DFT results

Formula, Space group, System, Functional, Volume per atom [Å³/atom], expt.
orthorhombic bismuth indate, "Pnma, #62", -, r²SCAN, 15, volume 13.99 Å³/atom (diffraction)
monoclinic KPdAs₂, "P2/m, #10", -, r²SCAN+rVV10, 25, -
NiPt2O6, Pnnm, no spin, r²SCAN, 10, -
monoclinic Sr₂₃ZnZr₄O₃₂, "Cm, #8", -, PBE0, 17, -
Tm6Ta5C11, C2/m, -, r²SCAN, 13, -
monoclinic lutetium vanadate, "P2₁/c, #14", no spin, r²SCAN, 12, "LuVO4 (I41/amd): volume 12.80 Å³/atom (298 K, diffraction)"
orthorhombic TaVO₄, "P2₁2₁2, #18", -, r²SCAN+rVV10, 11, -
cubic IrZnAl₂, "Fm3̄m, #225", -, r²SCAN+rVV10, 14, -
CaCdMn11Al7Si11O44(AsO4), P1, -, r²SCAN+U, 10, -
tetragonal Mg₂PdTe₂, "I4̄2d, #122", -, r²SCAN, 24, -
orthorhombic Na₂Ta₂WS₆, "Cmc2₁, #36", -, r²SCAN, 19, -
chalcopyrite MgSnAs2, I-42d, -, r²SCAN+rVV10, 27, -
hexagonal SrZn₂N₂, "P6₃/mmc, #194", -, HSE, 13, -
orthorhombic W₂MoGeSi₅, "Fmm2, #42", -, r²SCAN, 14, -
Mo20FeSi42, P2, -, r²SCAN, 13, -
tetragonal FeCo₂Pd₃, "P4/mmm, #123", -, r²SCAN, 13, -
tetragonal CaAu₄ZnIn, "I4̄m2, #119", -, MS2, 19, -
MgTi3C2N2, R-3m, -, r²SCAN, 10, -
triclinic BiZn₇O₃F₁₃, "P1̄, #2", -, r²SCAN+rVV10, 11, -
trigonal IrPd₇Bi₂Sb₆, "P3̄m1, #164", -, r²SCAN, 21, -
CsRb3Lu4O8, R-3m, -, r²SCAN, 17, -
orthorhombic HgBe₂Te₃, "Imm2, #44", -, r²SCAN+rVV10, 26, -
orthorhombic Na₂CaGeO₄, "Pmn2₁, #31", -, r²SCAN, 15, -
orthorhombic InTeI, "Pmn2₁, #31", -, r²SCAN+rVV10, 39, InTeI (P21/c): volume 38.96 Å³/atom (diffraction)